Computed values

RbCuS2 (Cmcm)
functional: PBEsol
conduction-band effective mass: 0.73 mₑ

LiGaO2 (lithium gallate) (P3m1)
functional: PBEsol
average volume per atom: 10.8 Å3/atom
measured: LiGaO2 (Pna21): volume 10.75 Å³/atom (diffraction)

ordered Zr0.5Ti0.5Ge (Amm2)
functional: rev-vdW-DF2
average volume per atom: 18.0 Å3/atom

NaAlS2 (P3m1)
functional: PBEsol
computed electronic band gap: 0.60 eV